Calculated properties

Compound  Symmetry  Case  observed  Theory  Remark  Result
cubic HfFe$_5$  F-43m  substitutional scandium impurity at the hafnium site (Sc$_{\mathrm{Hf}}$), 1 in 4  -  DFT (PBEsol)  -  electronic density of states near the Fermi level (within about 0.4 eV) 0.904 states/eV per atom; electron spin polarization in an energy window around E$_F$ -16.88 %; total spin magnetic moment of the cell 40.05 Bohr magnetons; maximum site-projected spin moment 2.834 Bohr magnetons
orthorhombic SrMg$_2$In$_6$  Immm  neutral strontium vacancy (V$_{\mathrm{Sr}}$), 36-atom cell, from the pure elements  -  PET-OMAD-S (machine-learned potential)  -  ΔE$_f$ 2.24 eV
tetragonal Zr$_2$Ti$_2$CuAg  P4mm  -  -  DFT-LDA  -  electronic density of states near the Fermi level (within about 0.4 eV) 0.895 states/eV per atom
chalcopyrite CdGeAs2  I-42d  Li substituting for Cd, 1 in 8  undoped CdGeAs2 (I-42d): band gap = 0.57 eV  HSE06 hybrid DFT  -  theoretical widest gap in the density of states around E$_F$ 0.655 eV; theoretical occupied-unoccupied gap 0.000 eV
Si4C  Imm2  neutral Cu interstitial, 30-atom cell, C-rich  -  HSE06 hybrid DFT  doubtful: it includes the strain energy of another functional's geometry  ΔE$_f$ 1.80 eV
CsTiTe2  C2/c  neutral Cs interstitial, 32-atom cell, from the pure elements  -  DFT-LDA  doubtful: it includes the strain energy of another functional's geometry  ΔE$_f$ -0.54 eV
monoclinic Mg$_2$Cd$_2$Zn$_4$Te$_5$Se$_3$  Pm  -  -  HSE06 hybrid DFT  -  volume per atom 29.2 Å3/atom
tetragonal NiSi  P4/mmm  -  -  r2SCAN meta-GGA  -  electronic density of states near the Fermi level (within about 0.2 eV) 0.381 states/eV per atom; average Fermi velocity 4.409 10⁵ m/s
orthorhombic RaAg$_2$SnSe$_4$(100) surface  I222  10.5 Å film  -  HSE06 hybrid DFT  doubtful: the cells may differ in a second way, such as a distortion that only some of them made, so their differences needn't come from the stated change  CBM depth below vacuum 4.15 eV
tetragonal VMo$_5$Ge$_2$  P-4m2  neutral germanium on the molybdenum site (Ge$_{\mathrm{Mo}}$) (next to 2 V), 32-atom cell, from the pure elements  -  r2SCAN meta-GGA  -  ΔE$_f$ 1.95 eV
hexagonal Pb$_7$F$_{12}$Br$_2$  P-6  substitutional tin impurity at the lead site (Sn$_{\mathrm{Pb}}$) (4-fold site), 1 in 14  -  DFT (PBEsol)  -  substitution energy 0.24 eV
rhombohedral Li$_4$ZnN$_2$  R-3m  -  -  DFT (PBEsol)  -  orientationally averaged effective hole mass (harmonic average) 1.190 m0; Voigt–Reuss–Hill shear modulus 47.02 GPa; Hill Young's modulus E$_H$ 115.1 GPa; elastic stiffness coefficient c$_{11}$ 128.0 GPa; elastic stiffness coefficient c$_{12}$ 25.10 GPa
HfZr2SnS8  P3m1  Br substituting for S (site 1 of 8), 1 in 24  -  HSE06+D3(BJ)  doubtful  theoretical widest gap in the density of states around E$_F$ 1.335 eV; total spin magnetic moment of the cell 0.500 Bohr magnetons; maximum site-projected spin moment 0.056 Bohr magnetons
monoclinic Zn$_3$Mo$_2$O$_9$  P2$_1$/m  substitutional sulfur impurity at the oxygen site (S$_{\mathrm{O}}$) (site 5 of 7), 1 in 36  -  r2SCAN+D3(BJ)  -  substitution energy 2.46 eV
tetragonal MgLaSn$_6$  P4/mmm  -  -  r2SCAN meta-GGA  -  electronic density of states near the Fermi level (within about 0.4 eV) 0.418 states/eV per atom
trigonal LuPdSn  P31m  -  -  DFT (PBEsol)  -  electronic density of states near the Fermi level (within about 0.4 eV) 0.386 states/eV per atom
rhombohedral ScZrPSe(11-20) surface  R3m  5.5 Å film  -  v2-sregTM  -  theoretical band gap 0.00 eV
tetragonal USbSe(100) surface  P4/nmm  8.2 Å film  -  DFT (PBEsol)  -  workfunction 4.02 eV
hexagonal LaHfAu$_2$Ga$_2$(11-20) surface  P-6m2  6.7 Å film  -  SG4  doubtful: it includes the strain energy of another functional's geometry  specific surface energy 1.55 J m-2
rhombohedral Y$_2$SnC  R-3m  neutral hydrogen interstitial defect (H$_{\mathrm{i}}$), 28-atom cell, from the pure elements  -  r2SCAN meta-GGA  -  ΔE$_f$ -0.25 eV
tetragonal Ta$_5$W$_3$(110) surface  P4/mmm  11.4 Å film  -  HSE06 hybrid DFT  -  theoretical band gap 0.00 eV
trigonal Al$_2$BPAs$_2$  P3m1  -  -  DFT-LDA  doubtful: it includes the strain energy of another functional's geometry  ΔH$_f$ -0.11 eV per atom
orthorhombic Y$_3$Mn$_2$Ge$_7$  Cmmm  -  -  DFT (PBEsol)  -  electronic density of states near the Fermi level (within about 0.4 eV) 0.573 states/eV per atom
rhombohedral InAl$_4$P$_4$Sb  R3m  neutral antimony vacancy (V$_{\mathrm{Sb}}$), 40-atom cell, from the pure elements  -  r2SCAN meta-GGA  -  ΔE$_f$ 2.68 eV